Experiment gives Si0.5Ge0.5 (alloy, amorphous) an optical gap of 1.45 eV (film, hydrogenated a-Si,Ge:H, about 50 at.% Ge, glow discharge, Tauc plot). According to GW (G0W0 from PBE), SiGe (space group P3m1) (under 2 GPa pressure) has a computed band gap of 0.73 eV.
According to r2SCAN, K2PtF6 (space group P-3m1) has a computed band gap of 3.09 eV.
In the lab, In0.5Ga0.5N (alloy, wurtzite, P63mc) shows a band gap of 1.75 eV (film, 295 K, optical absorption). At the r2SCAN level, InGaN2 (space group I-42d) shows a computed band gap of 0.77 eV.
At the PBEsol level, Cs2LiGaCl6 (space group P4/mmm) (constrained to the Cs2LiGaBr6 lattice) shows a computed band gap of 1.04 eV.